DFT results

| Crystal | Space group | Case | Method | Remark | Result | experimental value |
|---|---|---|---|---|---|---|
| orthorhombic Mn$_{2}$Nb$_{2}$Cr$_{3}$Ru | Pmmm | - | DFT (PBEsol) | doubtful | incompressibility 191 GPa | - |
| trigonal GeC | P3m1 | biaxial ε$_{∥}$ = -2%, (0001) plane | r2SCAN+rVV10 | - | a 2.823 angstrom; unit-cell parameter c 10.64 angstrom; density 5.746 g/cm^3; ⟨d$_{NN}$⟩ 1.857 angstrom; shortest C nearest-neighbour distance 1.695 angstrom; longest C bond length in the first coordination shell 1.977 angstrom | - |
| monoclinic Ga$_{2}$Al$_{2}$P$_{3}$Sb | Cm | - | HSE06 hybrid DFT | - | atomic volume 22.4 Å^3/atom | - |
| monoclinic Ir$_{2}$Co$_{8}$NiPt | C2 | - | PBEsol+DMFT | - | maximum long-time d-shell magnetic moment in the paramagnetic phase 0.846 μ_B; largest instantaneous d-shell moment m$_{inst}$ 1.651 μ_B; m*/m$_{band}$ 2.040 | - |
| C7H6N4Se | P-1 | - | rVV10 | - | theoretical smallest valence-to-conduction band gap at the same k-point 1.707 eV | - |
| cubic Rh$_{7}$In | Fm$\bar{3}$m | - | r2SCAN meta-GGA | - | atomic volume 14.3 Å^3/atom | - |
| tetragonal Mn$_{2}$GeSn | P4/mmm | - | DFT (PBEsol) | not the ground state | E$_{f}$ 0.14 eV per atom | - |
| Ga3As2Se | P-3m1 | - | vdW-DF-cx | - | near-Fermi-level density of states (DOS, window half-width ≈ 0.2 eV) 0.376 states/eV per atom | - |
| ZrSiTe | - | sheet | CHGNet 0.3.0 (machine-learned potential) | - | lowest q = 0 optical phonon frequency ν$_{opt}$ (minus sign if imaginary) 41.27 cm^-1 | - |
| tetragonal Ru$_{5}$Co$_{3}$PtNi | P4mm | - | DFT (PBEsol) | doubtful | E$_{f}$ 0.15 eV per atom | - |
| Ag2ZnSiO4 | Pc | - | DFT (PBEsol) | - | theoretical bandgap energy 0.55 eV | - |
| tetragonal WMo$_{8}$ | I4/mmm | - | HSE06 hybrid DFT | - | theoretical bandgap energy 0.00 eV | - |
| cubic MnCu$_{3}$ | Pm$\bar{3}$m | - | PBEsol+DMFT | not the ground state | maximum long-time d-shell magnetic moment in the paramagnetic phase 3.644 μ_B; largest instantaneous d-shell moment m$_{inst}$ 3.751 μ_B | - |
| Mn4GaGe3 | R3 | +1.2% biaxial strain in the (10-10) plane | PBEsol+DMFT | - | theoretical bandgap energy 0.00 eV | - |
| RuCo3Ni2 | Amm2 | - | r2SCAN meta-GGA | doubtful | atomic volume 11.3 Å^3/atom | - |
| β-TaNO | P21/c | +1.5% shear strain between [001] and [010] | HSE06 hybrid DFT | - | theoretical smallest valence-to-conduction band gap at the same k-point 3.380 eV; total energy per atom referenced to zero strain 0.895 meV/atom; shearing stress 1.800 GPa | unstrained TaNO (P21/c): smallest direct gap = 2.67 eV (powder, optical) |
| In5P2Sb3 | Immm | - | r2SCAN meta-GGA | - | a 4.000 angstrom; b-axis lattice constant 5.840 angstrom; unit-cell parameter c 21.61 angstrom; density 6.588 g/cm^3; ⟨d$_{NN}$⟩ 2.830 angstrom; shortest P nearest-neighbour distance 2.668 angstrom | - |
| BiSb2Te3 | P-3m1 | - | rev-vdW-DF2 | - | a 4.378 angstrom; unit-cell parameter c 24.00 angstrom; density 6.966 g/cm^3; ⟨d$_{NN}$⟩ 3.066 angstrom | - |
| tetragonal InTaNi$_{2}$ | P4/mmm | - | r2SCAN meta-GGA | - | incompressibility 156 GPa | - |
| trigonal Pb$_{4}$Sn$_{2}$Se$_{5}$Te | P3m1 | applied [1$\bar{1}$00]–[11$\bar{2}$0] shear of +1.2% | PET-OMAD-S (machine-learned potential) | - | total energy per atom referenced to zero strain 0.324 meV/atom; shearing stress 0.306 GPa | - |
| cubic PrLi$_{2}$In | Fm$\bar{3}$m | - | DFT (PBEsol) | - | near-Fermi-level density of states (DOS, window half-width ≈ 0.2 eV) 1.930 states/eV per atom; average Fermi velocity 0.671 10⁵ m/s; spin polarization P close to the Fermi level 81.07 %; G$_{Hill}$ 30.22 GPa; aggregate Young's modulus Y (VRH) 71.92 GPa; elastic stiffness constant C$_{11}$ 75.21 GPa | - |
| rhombohedral SnSi$_{6}$C$_{2}$Ge$_{5}$ | R3m | at p = 6 GPa | r2SCAN meta-GGA | - | near-Fermi-level density of states (DOS, window half-width ≈ 0.4 eV) 0.064 states/eV per atom | - |
| monoclinic NaZrPO$_{5}$ | C2/c | biaxial ε$_{∥}$ = +1.2%, (001) plane | HSE06+BSE | - | 50th-percentile optical transition energy 8.939 eV | - |
| rhombohedral W$_{6}$Ni$_{7}$ | R$\bar{3}$m | biaxial ε$_{∥}$ = +0.5%, (0001) plane | DFT (PBEsol) | - | near-Fermi-level density of states (DOS, window half-width ≈ 0.4 eV) 1.080 states/eV per atom; total energy per atom referenced to zero strain 1.133 meV/atom; direction-averaged in-plane stress σ$_{ip}$ (positive for tension) 2.815 GPa | - |
| tetragonal SiGe$_{7}$ | P$\bar{4}$m2 | - | HSE06 hybrid DFT | - | theoretical smallest valence-to-conduction band gap at the same k-point 1.043 eV | - |
| orthorhombic ZrNb$_{2}$C$_{2}$ | Immm | - | rev-vdW-DF2 | - | near-Fermi-level density of states (DOS, window half-width ≈ 0.2 eV) 0.315 states/eV per atom | - |
| hexagonal ZnPbSn$_{4}$N$_{2}$ | P$\bar{6}$m2 | - | PET-OMat-S (machine-learned potential) | doubtful: it includes the strain energy of another functional's geometry | E$_{f}$ 0.31 eV per atom | - |
| orthorhombic TiBi$_{2}$Sb | Cmc2$_{1}$ | - | SCAN | - | near-Fermi-level density of states (DOS, window half-width ≈ 0.2 eV) 0.514 states/eV per atom | - |
| trigonal In$_{8}$N$_{3}$As$_{4}$P | P3m1 | - | OFR2 | - | near-Fermi-level density of states (DOS, window half-width ≈ 0.4 eV) 0.117 states/eV per atom | - |
| hexagonal Hf$_{5}$Ge$_{3}$ | P6$_{3}$/mcm | biaxial ε$_{∥}$ = -1.5%, (0001) plane | PET-OMat-S (machine-learned potential) | - | total energy per atom referenced to zero strain 8.917 meV/atom; direction-averaged in-plane stress σ$_{ip}$ (positive for tension) -5.143 GPa | - |
| trigonal BeSe | P$\bar{3}$m1 | - | HSE06+BSE | - | binding energy E$_{b}$ of the lowest-energy direct exciton 0.602 eV; spectral position of the lowest-energy bright exciton 4.837 eV; real part of the complex refractive index at 589 nm with excitonic effects 2.465 | - |
| rhombohedral Zr$_{2}$IrCo | R$\bar{3}$m | - | r2SCAN meta-GGA | - | near-Fermi-level density of states (DOS, window half-width ≈ 0.4 eV) 0.490 states/eV per atom; largest atomic spin magnetic moment 1.603 μ_B | - |